AlN (Pmn21) by DFT (r2SCAN) → rigidity modulus 126 GPa, elastic modulus (E) 314 GPa; vs lab value: AlN (P63mc): shear modulus = 126 GPa (ceramic, hot-pressed), Young's modulus = 300 GPa (technical ceramic, density 3.0 g/cm3)
Na3MgP (P4/nmm, No. 129) by DFT (r2SCAN) → rigidity modulus 10 GPa, elastic modulus (E) 26 GPa
ScW2C3 (C2/m, No. 12) by DFT (r2SCAN) → rigidity modulus 216 GPa, elastic modulus (E) 527 GPa
Li6MgHf4Ir4Sn5 (I-4) by DFT (r2SCAN) → rigidity modulus 64 GPa, elastic modulus (E) 163 GPa
Cu2FeO2(BO3) (P2_1/c, No. 14) by r2SCAN+U → rigidity modulus 56 GPa, elastic modulus (E) 150 GPa
Zn2SnSeSCl4 (Pcca, No. 54) by r2SCAN+rVV10 → rigidity modulus 12 GPa, elastic modulus (E) 30 GPa
CrFe3Si4 (Im-3m, No. 229) by DFT (r2SCAN) → rigidity modulus 98 GPa, elastic modulus (E) 261 GPa
Cu2Ta4O11 (C2/c, No. 15) by r2SCAN+U → rigidity modulus 49 GPa, elastic modulus (E) 135 GPa
C15 ZrV2 (Fd-3m, No. 227) by DFT-PBEsol → rigidity modulus 13 GPa, elastic modulus (E) 38 GPa; vs lab value: Young's modulus = 54.5 GPa (resonant ultrasound spectroscopy)
Mg3Zr4N7 (C2/m) by r2SCAN+rVV10 → rigidity modulus 155 GPa, elastic modulus (E) 375 GPa
LiTlPbO4 (Imma, No. 74) by DFT (r2SCAN) → rigidity modulus 39 GPa, elastic modulus (E) 101 GPa
Nd2MgSnO6 (P21/c) by DFT (r2SCAN) → rigidity modulus 80 GPa, elastic modulus (E) 204 GPa
Ag2Ni3Mn3FePt(AsO4)2(PO4)4 (C2) by r2SCAN+U → rigidity modulus 46 GPa, elastic modulus (E) 122 GPa
Co7NiSi16 (Fm-3m, No. 225) by DFT (r2SCAN) → rigidity modulus 82 GPa, elastic modulus (E) 217 GPa
HgZnSn2P4 (I-42m) by r2SCAN+rVV10 → rigidity modulus 38 GPa, elastic modulus (E) 96 GPa
CaAg2O4 (I41/a) by DFT (r2SCAN) → rigidity modulus 49 GPa, elastic modulus (E) 129 GPa
LaRu3C (Pm-3m, No. 221) by r2SCAN+rVV10 → rigidity modulus 113 GPa, elastic modulus (E) 288 GPa
CsMn4O8 (Cm) by DFT (r2SCAN) → rigidity modulus 67 GPa, elastic modulus (E) 175 GPa
BaIn2Te4 (Cccm) by r2SCAN+rVV10 → rigidity modulus 14 GPa, elastic modulus (E) 36 GPa
NaSbSe2 (C2/c, No. 15) by r2SCAN+rVV10 → rigidity modulus 16 GPa, elastic modulus (E) 40 GPa
body-centered tetragonal zinc monoxide by DFT (r2SCAN) → rigidity modulus 34 GPa, elastic modulus (E) 95 GPa; vs lab value: ZnO (P63mc): shear modulus = 44.3 GPa, Young's modulus = 124 GPa (298 K)
Mn3CoB4 (Imm2) by DFT (r2SCAN) → rigidity modulus 181 GPa, elastic modulus (E) 438 GPa
LiMg2SbP (Cmcm, No. 63) by DFT (LDA) → rigidity modulus 27 GPa, elastic modulus (E) 68 GPa
RuOs2Al2Ge3 (P-4n2, No. 118) by DFT (r2SCAN) → rigidity modulus 106 GPa, elastic modulus (E) 269 GPa
Hf2ZrB4C (R-3m, No. 166) by DFT (r2SCAN) → rigidity modulus 228 GPa, elastic modulus (E) 523 GPa
GaN (P42/mnm) by DFT (r2SCAN) → rigidity modulus 94 GPa, elastic modulus (E) 241 GPa; vs lab value: GaN (P63mc): shear modulus = 118 GPa, Young's modulus = 323 GPa (single crystal, 298 K)
Pa3Tc2PdSn3 (P-62m, No. 189) by DFT (r2SCAN) → rigidity modulus 43 GPa, elastic modulus (E) 116 GPa
HgSe2 (P3_121, No. 152) by r2SCAN+rVV10 → rigidity modulus 13 GPa, elastic modulus (E) 34 GPa
AlSiCN (Pmn2_1, No. 31) by DFT (r2SCAN) → rigidity modulus 160 GPa, elastic modulus (E) 386 GPa
Na4Pd2O (P4/nmm, No. 129) by DFT (r2SCAN) → rigidity modulus 25 GPa, elastic modulus (E) 66 GPa
Pt2VO6 (C2/m, No. 12) by r2SCAN+U → rigidity modulus 70 GPa, elastic modulus (E) 186 GPa
La3Ag (Pm-3m, No. 221) by r2SCAN+rVV10 → rigidity modulus 12 GPa, elastic modulus (E) 32 GPa